First-principles data

Formula, Space group, System, measured, Method, Remark, Result
orthorhombic TiWO5, "Pmn21, #31", -, -, PBEsol, -, lattice constant a 3.779 angstrom; lattice parameter b 3.865 angstrom; lattice parameter c 12.53 angstrom; crystal density 5.659 g/cc; mean nearest-neighbour distance 1.803 angstrom
Mo4SeTe7, Pm, -1.6% biaxial strain in the (001) plane, -, HSE06@PBE, -, calculated electronic band gap 1.09 eV
trigonal SnGeSi2O8, "P3, #143", -, -, PBE+D3, -, V/N 17.8 Å³ per atom
tetragonal ZrTiO4, "P4/nbm, #125", -, -, CHGNet 0.3.0 (machine-learned potential), -, V/N 10.9 Å³ per atom
hexagonal Ga3NSe3, "P-62m, #189", 1.5 GPa, -, PBE+D3(BJ), -, calculated minimum direct energy gap 0.985 eV
tetragonal Ba2ZrPbO6, "P4/mmm, #123", -3% [001] uniaxial strain, -, PBEsol, -, calculated minimum direct energy gap 1.270 eV
Ti3VO8, C2/m, +3% uniaxial strain along [010], -, WC, doubtful, electronic DOS in a window of about ±0.4 eV centered on the Fermi energy 0.279 states/eV per atom; spin polarisation of the electronic states near the Fermi level 88.53 %
monoclinic TaNb3As2P2, "Cm, #8", -, -, r²SCAN, -, shortest Ta–neighbor distance in the first coordination shell 2.527 angstrom; longest Ta–X distance (X = first-shell neighbor) 2.605 angstrom
tetragonal BaHfS3, "I4/mcm, #140", -, -, PBEsol, -, transverse acoustic velocity vT in polycrystalline form 2.548 km/s; elastic-constant Debye temperature TD 294.2 K
β-Sn3N4, P63/m, -, -, PBE, doubtful: it includes the strain energy of another functional's geometry, enthalpy of formation 0.33 eV/atom
h-ScN, "P63/mmc, #194", B4-type starting model, "ScN (Fm-3m): bulk modulus 221 GPa (powder, synchrotron XRD in a diamond anvil cell to 53.9 GPa)", MACE-MPA-0 (machine-learned potential), -, bulk modulus B 168 GPa
NiCuAl3, P3m1, -, -, r²SCAN, -, electronic DOS in a window of about ±0.2 eV centered on the Fermi energy 0.191 states/eV per atom
rhombohedral BaLaSn2O6, "R32, #155", 12 GPa, -, PBE, -, volumetric strain -7.698 %
cubic V2Ni, "Fm-3m, #225", 3 GPa, -, WC, -, electronic DOS in a window of about ±0.2 eV centered on the Fermi energy 1.874 states/eV per atom; Fermi velocity averaged over the Fermi surface 2.372 10⁵ m/s
orthorhombic Pb2AsTaO6, "Amm2, #38", -, -, HSE06@PBE, -, calculated electronic band gap 1.42 eV
monoclinic InLiS, "C2/m, #12", -, -, PBE, -, electronic DOS in a window of about ±0.4 eV centered on the Fermi energy 0.141 states/eV per atom